Computed values

* Se3 Sn2 Sr1 (Immm), uniaxially strained by +1.2% along [010]: r²SCAN E_strain 1.422 meV/atom, uniaxial stress (+ tensile, − compressive) 1.344 GPa
* Fe6 Ga2 N1 (P4/mmm): PBEsol+SOC total magnetic moment per atom 1.01 μB per atom
* zinc-blende MgTe, P = 3 GPa: WC (remark: doubtful) conduction-band effective mass 0.17 m₀
* Se2 Si1 (Fd3̄m): r²SCAN near-Fermi-level density of states (DOS, window half-width ≈ 0.2 eV) 0.811 states/eV per atom
* Pd2 W3 (I4/mmm): SCAN (remark: doubtful: it includes the strain energy of another functional's geometry) formation energy per atom 0.15 eV per atom
* Al1 Na1 O2 (P6₃/mmc), at the lattice parameters of AgAlO₂: DD-RSH-CAM calculated VBM–CBM gap 4.77 eV
* Ag1 Cl6 Rb1 Si1 (P312), P = 2 GPa: HSE06 volumetric strain -10.69 %
* Co1 In6 Ni1 (P4/mmm): r²SCAN near-Fermi-level density of states (DOS, window half-width ≈ 0.2 eV) 0.538 states/eV per atom, spin polarization ratio near the Fermi energy -24.32 %, maximum local spin moment 1.273 μ_B
* Co2PdSe4 (P1), P1 order: MACE-MPA-0 (machine-learned potential) formation energy per atom -0.26 eV per atom
* InAl4Sb4As (I-4): PBEsol formation energy per atom -0.15 eV per atom
* Cd4SSe2Te (R3m): PET-MAD-S 1.6 (machine-learned potential) G_Hill 28.35 GPa, modulus of elasticity (Hill average) 73.98 GPa, single-crystal elastic constant C11 97.32 GPa, single-crystal elastic constant C12 44.10 GPa, single-crystal elastic constant C13 45.92 GPa, single-crystal elastic constant C33 101.6 GPa
* C₂₀H₁₆Br₂ (P1̄), +1.6% (001) biaxial strain: r²SCAN+D3(BJ) E_strain 0.288 meV/atom, average in-plane stress (σxx + σyy)/2 (tensile > 0) 0.303 GPa
* Br1 F2 Na1 (R3̄m), -3.6% (0001) biaxial strain: rSCAN mean atomic volume 17.1 Å³ per atom
* Mo1 Pt5 (P4/mmm): r²SCAN near-Fermi-level density of states (DOS, window half-width ≈ 0.2 eV) 1.158 states/eV per atom
* ordered Cd₀.₅Mg₀.₅S (I4̄2d), at the lattice parameters of PbMgS₂: MN15 calculated VBM–CBM gap 3.68 eV
* B2 ScAg (Pm3̄m): PET-OMAD-S (machine-learned potential) G_Hill 32.17 GPa, modulus of elasticity (Hill average) 85.75 GPa, single-crystal elastic constant C11 107.4 GPa, single-crystal elastic constant C12 74.56 GPa, single-crystal elastic constant C44 50.31 GPa, ν_VRH 0.333
* B2 CuTi: LDA near-Fermi-level density of states (DOS, window half-width ≈ 0.2 eV) 1.590 states/eV per atom, avg. Fermi velocity vF 2.174 10⁵ m/s, spin polarization ratio near the Fermi energy 2.53 %, maximum local spin moment 0.244 μ_B
* Mg3CoAu2 (P4/mmm): r²SCAN mean atomic volume 16.0 Å³ per atom
* Ga1 Ir1 Te8 V3 (R3m): PBEsol mean atomic volume 23.7 Å³ per atom
* Hf1 Nb1 O8 Zr2 (I4/mmm): TASK (remark: doubtful: a missing or small moment may come from starting with too little spin, or none) reflectance (589 nm) 13.32 %, real part of the complex refractive index at 589 nm 2.149, optical extinction coefficient at a wavelength of 589 nm 0.023, real part of the complex refractive index at 193 nm 2.898, optical extinction coefficient at a wavelength of 193 nm 0.603
* CaRh3Si2 (P6/mmm): r²SCAN calculated VBM–CBM gap 0.00 eV
* O4 Pb1 Sr2 (P2₁/c): M08-SO calculated smallest direct gap 5.719 eV; vs experiment: O4 Pb1 Sr2 (orthorhombic Pbam): band gap = 1.75 eV (powder, 300 K, UV-Vis diffuse reflectance)
* Pd4Au5 (C2/m): MS-PBEl (remark: doubtful) real part of the complex refractive index at 589 nm 2.208, optical extinction coefficient at a wavelength of 589 nm 3.768
* YAB (YAl₃B₄O₁₂) (R32), P = 4 GPa: r²SCAN mean atomic volume 8.8 Å³ per atom; vs experiment: YAl3B4O12 (R32) at ambient pressure: volume = 9.03 Å³/atom (diffraction)
* Ag1 Al8 Ir2 Ni2 Rh3 (Amm2): r²SCAN theoretical density 8.869 g/cm³, mean nearest-neighbor separation 2.562 Å, lattice parameter a 5.914 Å, unit-cell parameter b 5.925 Å, cell parameter along the c axis 12.12 Å, avg. 1NN shell distance (Rh site) 2.736 Å
* Ag2 Bi1 Ga1 Se4 (P1̄), ordered, space group C2/m: MS-PBEl near-Fermi-level density of states (DOS, window half-width ≈ 0.4 eV) 0.226 states/eV per atom
* TaNi3 (Pmmn): r²SCAN maximum first-shell Ta–neighbour separation r_max 2.614 Å
* Cl4 H2 Sn2 (P2₁/c), +2% (001) biaxial strain: r²SCAN+rVV10 mean atomic volume 25.0 Å³ per atom
* Hf2PtS6 (R-3), on the lattice of Hf2PtSe6: HSE06+D3(BJ) calculated VBM–CBM gap 2.24 eV
* Cd2 Hf1 N4 Zr1 (P2/m): PBEsol calculated VBM–CBM gap 1.73 eV
* Ba2ZnO3 (Immm), +1% uniaxial strain along [100]: GLLB-SC calculated VBM–CBM gap 2.86 eV
* Fe2Ni9As (P4/mmm), at 5 GPa: r²SCAN total magnetic moment per atom 0.97 μB per atom